Calculations on tetragonal Y₁₅C₁₉ (space group P4/mnc) with r²SCAN yield a mass per unit volume of 5.01 g cm⁻³, a signed distance to the hull of all other phases (positive above) of 4 meV/atom, a crystal binding energy relative to isolated atoms of 6.54 eV/atom and an electronic DOS g(E_F) of 0.25 per eV per atom.
Calculations on cubic Y₂PtSn (space group Fm-3m) with r²SCAN+rVV10 yield a cell volume per atom of 23.7 A^3/atom.
With r²SCAN, we obtain for orthorhombic Zr₄CoN₂ (space group Cmcm) an E_form of -1.25 eV/atom.
With PBEsol+DMFT at 600 K, we obtain for hexagonal MgTa₂N₃ (space group P6₃/mcm) a magnetic-ion PDOS normalized to the total DOS at the poorer DMFT gap edge (0 when the gap is absent or determined by a wide band) of 0.00 %.
With r²SCAN, we obtain for cubic Rh₂FeGa (space group Fm-3m) an E_form of -0.55 eV/atom.
Calculations on tetragonal Zr₄TaN₄ (space group I4/m) with r²SCAN yield a bulk modulus of 244 GPa.
With r²SCAN, we obtain for cubic LiTm₃In₄ (space group Im-3m) an E_form of -0.51 eV/atom.
With the RPA on formation and cohesion (on r²SCAN's orbitals), we obtain for α-SnS (space group Pnma) (remark: from white Sn) a RPA-calculated E_form of -0.548 eV/atom. In the lab, SnS (Pnma) shows a formation enthalpy of -100 kJ/mol, or -0.518 eV/atom (298 K).
Calculations on the (111) face of monoclinic SrCa(O₂)₂ (space group C2) with r²SCAN yield a surface energy of 0.68 J m⁻².
With r²SCAN, we obtain for rhombohedral Ti₅CO₂N₂ (space group R-3m) an elastic shear modulus of 144 GPa and a Young's modulus of elasticity of 364 GPa.
With r²SCAN, we obtain for CuSi2P3 (space group Cc) a cell volume per atom of 17.8 A^3/atom.
Calculations on trigonal LiMn₃S₆ (space group P-3m1) with r²SCAN+DMFT at 600 K with a fixed double counting, paramagnetic yield an E_g (DMFT, paramagnetic) of 0.0 eV, a largest instantaneous local magnetic moment along one axis from DMFT of 3.10 μB and a long-time local moment from DMFT of 2.81 μB.
Calculations on rhombohedral Ba₃Sr₂Cl₁₀ (space group R-3m) with DD-RSH-CAM with spin-orbit coupling yield a computed E_g of 8.59 eV.
Calculations on hexagonal TbMg₂ (space group P6₃/mmc) with r²SCAN (remark: 4f moments left out) yield a net magnetic moment μ of 0.00 Bohr magnetons per atom.
Calculations on the (10-14) face of rhombohedral NaInSe₂ (space group R-3m) with r²SCAN+rVV10 yield a valence band maximum below the vacuum level of 5.43 eV.
Calculations on the (110) face of Heusler Co₂NbAl (space group Fm-3m) with r²SCAN yield a WF of 4.45 eV.
With the RPA on the spins' coupling (on r²SCAN+U's orbitals), we obtain for rhombohedral silver chromium diselenide (AgCrSe₂) (space group R3m) (u: 1.0) (remark: too small to rank the orders) a FM stabilisation energy in the random-phase approximation (RPA) of -1 meV per magnetic atom.
With r²SCAN, we obtain for the (100) face of orthorhombic Ti₅Sb (space group Cmmm) a WF of 3.88 eV.
Calculations on the (081) surface of Ta3Nb2B6 (space group Cmmm) with r²SCAN yield a surface energy of 3.19 J m⁻².
Calculations on Magnéli phase V₅O₉ with HSE yield a computed minimum direct energy gap of 0.89 eV. In the lab, V5O9 (P-1) shows a band gap of 0.2 eV.
With HSE, we obtain for orthorhombic Mg₂TaN₃ (space group Cmc2₁) a computed minimum direct energy gap of 4.33 eV and a computed energy gap including spin-orbit interaction of 4.14 eV.
Calculations on juangodoyite Na₂Cu(CO₃)₂ with r²SCAN yield an E_form of -1.58 eV/atom.
With r²SCAN, we obtain for B2 MnZn a largest atomic magnetic moment of 3.83 μB, a saturation magnetisation μ_0M_s of 0.00 T, a magnitude of the spin polarisation of the Fermi-level density of states of 0.00 % and an energy gain of the FM state over the most stable alternative spin configuration of -25 meV per magnetic atom. Experiment gives Mn0.50Zn0.50 (alloy, β1, CsCl type, Pm-3m) an ordered moment of 3.4 μB (for Mn, canted, total Mn moment, neutron diffraction).
With r²SCAN, we obtain for orthorhombic Y₄FeGe₈ (space group Pmm2) an E_form of -0.61 eV/atom.
Calculations on tetragonal AgZn₂AlSe₄ (space group I-42m) with HSE yield a computed E_g of 2.21 eV.
With r²SCAN+rVV10, we obtain for orthorhombic Cs₂NaSb (space group Cmcm) a cell volume per atom of 47.0 A^3/atom.
Calculations on inverse spinel magnesium indate (space group Imma) with G0W0 from r²SCAN yield a computed direct–fundamental quasiparticle gap difference (G₀W₀, electron–hole interaction neglected) of 0.00 eV.
Calculations on orthorhombic Ti₄Tc₃Pt (space group Pmmm) with r²SCAN yield an elastic shear modulus of 97 GPa and a Young's modulus of elasticity of 252 GPa.
Calculations on Cu3AsS4 (space group Pmn21) with HSE yield a computed E_g of 0.94 eV. Experimentally, it has a band gap of 1.24 eV.
With r²SCAN, we obtain for HfSi (space group Cmcm) (no spin) a computed E_g of 0.00 eV.
With revTPSS, we obtain for tetragonal MnFe₂Co₃ (space group P4/mmm) a mass per unit volume of 8.50 g cm⁻³ and an electronic DOS g(E_F) of 0.28 per eV per atom.
With r²SCAN+rVV10, we obtain for the (130) surface of Ca2HgAs2 (space group Cmc21) a surface energy of 0.80 J m⁻².